Simulation summary

PBE+D3(BJ) predicts that a sheet of 3R-MoS2 (space group R3m) (4 layers) (remark: doubtful) has a valence band maximum below the vacuum level of 5.1 eV. In experiments on MoS2 (2H monolayer, P63/mmc), the ionisation energy is 6.02 eV (monolayer, UPS).
PET-OMat-S (machine-learned potential) predicts that orthorhombic Ga₂Al₂AsP₃ (space group Fmm2, no. 42) has an arithmetic mean of the Voigt and Reuss shear moduli of 45.85 GPa, a Hill Young's modulus EH of 114.2 GPa, a ΔH_mix relative to GaAlAs₂ (P4̄m2) and GaAlP₂ (P4̄m2) of 3.580 meV atom⁻¹, an isotropic Poisson ratio (VRH) of 0.245, a Vickers hardness (empirical model) of 6.923 GPa and a polycrystalline longitudinal sound velocity of 6.241 km s⁻¹.
GGA-PBEsol predicts that orthorhombic Zr₂TiN₃ (space group Immm, no. 71) has a unit-cell parameter a of 3.144 angstrom, a cell parameter along the b axis of 4.457 angstrom, a unit-cell parameter c of 9.419 angstrom, a theoretical density of 6.853 g/cc, a nearest-neighbor distance averaged over all atoms of 2.196 angstrom and a smallest interatomic separation of 2.179 angstrom.
GGA-PBE predicts that a (010) slab of monoclinic In₂AlPAs₂ (space group Cm, no. 8) (4.1 Å thick layer) has an E_surf of 0.5 J/m^2.
LAK gives trigonal Re₂S₃Se (space group P3m1, no. 156) a density of states N(E) averaged over approximately EF ± 0.4 eV of 0.715 states/eV per atom.
r²SCAN predicts that a (100) slab of orthorhombic LaScAl₂O₆ (space group Imm2, no. 44) (5.3 Å thick layer) (remark: doubtful: the cells may differ in a second way, such as a distortion that only some of them made, so their differences needn't come from the stated change) has a nearest-neighbor distance averaged over all atoms of 1.912 angstrom, a film thickness measured between the outermost atomic centers of 4.267 angstrom and a smallest interatomic separation of 1.808 angstrom.
GGA-PBE predicts that InGaS3 (space group R32) has an arithmetic mean of the Voigt and Reuss shear moduli of 23.90 GPa, a Hill Young's modulus EH of 64.94 GPa, an elastic tensor component C11 of 122.5 GPa, an elastic tensor component C12 of 71.51 GPa, an elastic tensor component C13 of 45.63 GPa and an elastic tensor component C33 of 120.4 GPa.
SevenNet-0 (machine-learned potential) gives rhombohedral YGaAl₂O₆ (space group R32, no. 155) a cell volume per atom of 11 Å3/atom.
LDA gives a (100) slab of tetragonal GaAl₂As₃ (space group I4̄m2, no. 119) (10.0 Å thick layer) a calculated minimum direct energy gap of 1.244 eV.
LDA gives trigonal Cu₆Br₅Cl (space group P31m, no. 157) a cell volume per atom of 21 Å3/atom.
LDA predicts that Ga-site Al (next to 2 As and 2 P) in tetragonal Ga₄P₃As (space group P4̄m2, no. 115) (1 of 16 replaced) has a unit-cell parameter a of 3.857 angstrom, a unit-cell parameter c of 10.89 angstrom, a mean distance between the dopant and its 4 nearest neighbours of 2.383 angstrom and a relative change in volume per atom of 0.216 %.
RPBE gives a (010) slab of orthorhombic K₂PtS₂ (space group Immm, no. 71) (10.3 Å thick layer) (remark: doubtful: it includes the strain energy of another functional's geometry) an E_surf of 0.5 J/m^2.